Ag2HgO2 (P41212): theory against experiment

Volume: calculated: HSE06 17.25 Å³/atom; r2SCAN+rVV10 15.66 Å³/atom; r2SCAN 16.2 Å³/atom | experiment: 16.05 Å³/atom (diffraction)